Computed values

* rock-salt ScS [Fm-3m], -0.75% biaxial strain in the (110) plane: BLYP wavenumber of the lowest-lying optical phonon at the Brillouin zone centre (negative if imaginary) 267.9 cm⁻¹
* ScCuS2 [P3m1], at p = 3 GPa: GGA-PBE lattice constant a 3.715 Å, unit-cell edge length c 5.958 Å, volumetric mass density 4.026 g/cc, average nearest-neighbor distance 2.333 Å, shortest center-to-vertex distance in the Cu coordination polyhedron 2.252 Å, longest Cu–X distance (X = first-shell neighbor) 2.296 Å [lab value: ScCuS2 (P3m1) at ambient pressure: a = 3.733, c = 6.098 Å (diffraction)]
* CoP [Pnma]: LAK (remark: doubtful: it includes the strain energy of another functional's geometry) ΔE_f -0.3 eV/atom [lab value: formation enthalpy -35 kcal/mol (298 K)]
* Si5C3Ge2 [R3m]: PET-OMAD-S (machine-learned potential) ΔE_f 0.2 eV/atom
* In2SeS [P-6m2], at p = 1 GPa: PET-MAD-S 1.6+D3(BJ) (machine-learned potential) cell volume per atom 27 Å^3/atom
* ZrTiO4 [P-4m2], at p = 4 GPa: GGA-PBEsol lattice constant a 3.463 Å, unit-cell edge length c 5.094 Å, volumetric mass density 5.522 g/cc, average nearest-neighbor distance 1.980 Å, shortest center-to-vertex distance in the Zr coordination polyhedron 2.009 Å, longest Zr–X distance (X = first-shell neighbor) 2.009 Å [lab value: ZrTiO4 (orthorhombic, Pbcn) at ambient pressure: density 5.15 g/cm³ (theoretical density from unit cell)]
* CuBiOTe [P4/nmm]: GGA-PBE cell volume per atom 20 Å^3/atom
* cubic perovskite KSnI3, at p = 8 GPa: GGA-PBEsol (remark: doubtful: the k-mesh, or the interpolation on it, may be too coarse; without LO-TO splitting) highest phonon wavenumber at q = 0 (without LO–TO splitting) 171 cm⁻¹
* Sr2TiPbO6 [Fm-3m]: HSE06 computed band gap E_g 3.4 eV
* FePdSi4 [R-3m], -2.25% biaxial strain in the (0001) plane, other dimensions held: r2SCAN+rVV10 D(E) averaged from about 0.2 eV below to about 0.2 eV above E_F 0.279 states/eV per atom
* wurtzite InN [P63mc]: HSE06 computed minimum direct band gap 0.734 eV [lab value: band gap 0.7 eV (photoluminescence)]
* Ti2CdSi [Pmmm], applied [010]–[100] shear of +1.8%: GGA-PBEsol D(E) averaged from about 0.2 eV below to about 0.2 eV above E_F 0.914 states/eV per atom, mean Fermi velocity ⟨v_F⟩ 2.403 10⁵ m/s, strain energy per atom 1.444 meV/atom, shear stress τ 1.611 GPa
* MgCr2Se4 [Fd-3m], at p = 5 GPa: r2SCAN+rVV10 cell volume per atom 20 Å^3/atom
* Fe2Si3 [P-4c2], +0.75% (001) biaxial strain: GGA-PBEsol cell volume per atom 12 Å^3/atom
* cubic BaZrO3 [Pm-3m], started as Amm2: GGA-PBE cell volume per atom 15 Å^3/atom [lab value: volume 14.73 Å³/atom (diffraction)]
* HfPtSe4 [P2/m]: PBE+D3(BJ) ΔE_f -0.8 eV/atom
* Hf3Ru3BiAs2 [P3], +1.5% biaxial strain in the (0001) plane: GGA-PBEsol D(E) averaged from about 0.2 eV below to about 0.2 eV above E_F 0.554 states/eV per atom, strain energy per atom 6.498 meV/atom, average in-plane normal stress (+ tensile, − compressive) 3.755 GPa
* Ni2NH [P-4m2], at 8 GPa: PET-MAD-S 1.6 (machine-learned potential) cell volume per atom 8 Å^3/atom
* BaTiO3 [P4mm], at the lattice parameters of PbTiO3: GGA-PBE average nearest-neighbor distance 2.044 Å
* NbNiAl2 [I-4m2]: GGA-PBE cell volume per atom 15 Å^3/atom
* B4N3P [Amm2]: HSE06 computed band gap E_g 1.3 eV
* antiperovskite Ca3PbO, +2% uniaxial deformation along [110], cell otherwise fixed: MACE-MPA-0 (machine-learned potential) strain energy per atom 3.146 meV/atom, uniaxial tensile stress (negative in compression) 2.080 GPa
* Cu [Fm-3m]: LDA (remark: doubtful) isotropic aggregate V_P 5.429 km s⁻¹, aggregate shear-wave velocity V_S 2.595 km s⁻¹, θ_D from elastic constants 392.2 K [lab value: longitudinal speed of sound 4760 m/s, or 4.76 km/s (298 K, annealed), transverse speed of sound 2325 m/s (fcc), Debye temperature 315 K (3-layer polytype, calorimetric, fitted where Cm = half of 3R)]
* InGa3Te2Se2 [P3m1]: r2SCAN+D4 m_h* (harmonic average over directions) 0.209 mₑ